DFT results

Within r2SCAN, the (100) facet of orthorhombic CdHg₂Zn₂Se₅ (Imm2, No. 44) (4.2 Å thick film) is found to have an IP of 5.5 eV.
Within HSE06, the (110) facet of cubic SrLaAuGe (F-43m, No. 216) (5.3 Å thick film) is found to have an IP of 3.0 eV.
A sheet of HgSe (Pnma) (3 layers) was studied in HSE06+D3, where its IP equals 5.6 eV. In experiments on HgSe (F-43m), the ionisation energy is 5.8 eV (photoelectric threshold).
Within r2SCAN, a two-dimensional (2D) nanosheet of Hf₂PtSe₃Te₃ is found to have an IP of 5.1 eV.
Within PBEsol, a two-dimensional (2D) nanosheet of CaPS₃ is found to have an IP of 6.8 eV.
A two-dimensional (2D) nanosheet of CuAsO₂ was studied in PBEsol, where its IP equals 4.5 eV.
Within optB86b-vdW, a two-dimensional (2D) nanosheet of monoclinic SnCl₂ (C2/m, No. 12) (thickness of 2 layers) (remark: doubtful: the cells may differ in a second way, such as a distortion that only some of them made, so their differences needn't come from the stated change) is found to have an IP of 6.5 eV. Experiment gives SnCl2 (Pnma) an ionisation energy of 6.6 eV (film, UPS).
Within SOGGA, a two-dimensional (2D) nanosheet of rhombohedral UO₂F₂ (R-3m, No. 166) (thickness of 2 layers) is found to have an IP of 8.6 eV.